1. monoclinic ordered Mg0.2Zn0.8Se0.8Te0.1S0.1 (C2): r²SCAN electron effective mass 0.15 m_0
2. monoclinic Hf2Ti6C5 (Cm), neutral Hf monovacancy (V_{Hf}) (3-fold site), 26 atoms per supercell: r²SCAN average outward displacement of the defect's nearest neighbors 0.058 Å, max. displacement of host atoms 0.099 Å
3. orthorhombic Hf5TaRu6 (Immm), neutral Ru antisite on the Hf site (Ru_{Hf}) (site 2 of 3), 24 atoms per supercell: r²SCAN average outward displacement of the defect's nearest neighbors 0.068 Å, max. displacement of host atoms 0.184 Å
4. trigonal ordered Hf0.75Zr0.25S1.25Te0.75 (P3m1), neutral native S interstitial (S_{i}), 48-atom supercell, referenced to the pure elements: r2SCAN-L (remark: doubtful: it includes the strain energy of another functional's geometry) defect formation enthalpy ΔH_f 1.3 eV
5. ScIn3GaN5 (R3m), (11-20) surface, 6.9 Å film: rMS-RPBEl (remark: doubtful: it includes the strain energy of another functional's geometry) specific surface energy 1.2 J/m2
6. stannite Cu2ZnSiTe4, substitutional Nb on the Si site (Nb_{Si}), 1 out of 4: HSE06 calculated largest energy gap near the Fermi level 0.804 eV, calculated energy gap between occupied and unoccupied states 0.804 eV, net spin magnetic moment per cell 1 μB, max. atomic spin moment m_s 0.844 μB; vs measured: undoped Cu2ZnSiTe4 (stannite, I-42m): band gap = 1.47 eV (300 K, direct)
7. monoclinic Ba2Ir2SO3 (Pm): vdW-DF-cx formation energy from the elements -1.6 eV atom⁻¹
8. ZnIn2Se4 (P3m1): r2SCAN+rVV10 directionally averaged hole effective mass (harmonic mean) 0.214 m_0
9. fergusonite YNbO4 (C2/c), substitutional Hf on the Y site (Hf_{Y}), 1 out of 8: MACE-MPA-0+D3(BJ) (machine-learned potential) substitutional energy 0.3 eV
10. marcasite-type NiSe2(100) surface (Pnnm), thickness t = 4.8 Å: MS-PBEl E_vac − E_F 4.8 eV
11. rhombohedral Ti5Si(10-10) surface (R32), thickness t = 4.3 Å: MACE-MPA-0 (machine-learned potential) specific surface energy 1.7 J/m2
12. hexagonal Ta2PdAl3(10-10) surface (P63/mmc), thickness t = 8.9 Å: HSE06 density of electronic states g(E) within roughly 0.2 eV on either side of the Fermi level 0.497 states/eV per atom
13. LiO (Pnma), (001) surface, 15.4 Å film: rVV10 calculated energy band gap 1.8 eV; vs measured: bulk LiO (P63/mmc): optical gap = 3.0 eV (powder, 295 K, UV/Vis diffuse reflectance)
14. Sr2ScO3F (P4/nmm), (100) surface, 8.0 Å film: SOGGA conduction band minimum below the vacuum level 1.3 eV
15. wolframite InNbO4(010) surface, thickness t = 5.8 Å: r2SCAN+SOC specific surface energy 0.9 J/m2
16. tetragonal Na2CdSnSe4 (I-42m): r²SCAN calculated energy band gap 1.9 eV